When Na2ZnSn2S6 [Fdd2] is calculated with PBE+D3, the lattice parameter a is 12.975 Å, the lattice parameter b is 23.377 Å and the cell parameter along the c axis is 7.199 Å. In the lab, it shows a = 12.951, b = 23.58, c = 7.285 Å (293 K, diffraction, on the paper's own axes).
We ran r2SCAN+D4 on tetragonal PtS and found that its computed energy band gap is 0.82 eV. In experiments on it, the band gap is 0.64 eV (tetragonal, B17, polycrystal, thermal gap, p-type).
We ran HSEsol on Ho-211 (BaCuHo2O5) (remark: in its own antiferromagnetic order; 4f moments left out) and found that its magnetic moment per atom is 0.00 μ_B/atom.
When AsKO5Ti [#33] is calculated with B3LYP, the static dielectric constant is 15.3. Measurements on it find a static permittivity of 18.
When Cl3V [#148] is calculated with r2SCAN+D4, the cell volume per atom is 23.5 Å³/atom. In the lab, it shows a volume of 22.62 Å³/atom (diffraction).
When GdPd3 [#221] is calculated with r2SCAN+D3, the lattice parameter a is 4.087 Å. Measurements on it find a = 4.085 Å (304 K, X-ray diffraction).
When Be2SiO4 [R-3] is calculated with vdW-DF-cx, the cell volume per atom is 9.0 Å³/atom. Experiment gives it a volume of 8.85 Å³/atom (diffraction).
We ran DFT-PBE on rock-salt BrLi [#225] and found that its formation energy from the elements is -1.54 eV per atom. As measured, BrLi (Fm-3m) has a formation enthalpy of -350.2 kJ/mol (298 K).
When orthorhombic FeGdO3 is calculated with optB86b-vdW, the lattice parameter a is 5.646 Å, the lattice parameter b is 7.627 Å and the cell parameter along the c axis is 5.312 Å. In experiments on it, a = 5.608, b = 7.668, c = 5.349 Å (powder XRD, on the paper's own axes).
We ran r2SCAN+D4 on crocoite (CrO4Pb) and found that its lattice parameter a is 6.847 Å, its lattice parameter b is 7.413 Å, its cell parameter along the c axis is 8.760 Å and its β is 127.67 degrees. When it is measured, b = 7.406 Å (4.5 K, time-of-flight neutron powder diffraction, on the paper's own axes).
We ran PBE0 on CaNb2O6 [#60] and found that its lattice parameter a is 14.983 Å, its lattice parameter b is 5.824 Å and its cell parameter along the c axis is 5.199 Å. In experiments on it, a = 14.986, b = 5.748, c = 5.225 Å (powder, X-ray diffraction, on the paper's own axes).
We ran LAK on monoclinic ClKO3 and found that its formation energy from the elements is -0.83 eV per atom. In the lab, it shows a formation enthalpy of -391 kJ/mol (298 K).
When rhombohedral AgO3Ta [#161] is calculated with revTPSS, the computed smallest direct band-gap energy Eg,dir is 1.98 eV.
When PdCrO2 [R-3m] is calculated with r2SCANh, the formation energy from the elements is -1.75 eV per atom.
When double perovskite Cl6Cs2FeNa is calculated with PBE+D3, the computed energy band gap is 0.82 eV. In the lab, it shows a band gap of 2.48 eV (cubic ordered double perovskite, single crystal, 90 K, optical absorption).
When B1 AgBr is calculated with RPBE, the c33 is 32.7 GPa, the c44 is 7.6 GPa and the c66 is 7.6 GPa. When it is measured, the C44 is 7.2 GPa (single crystal, 293 K, ultrasonic).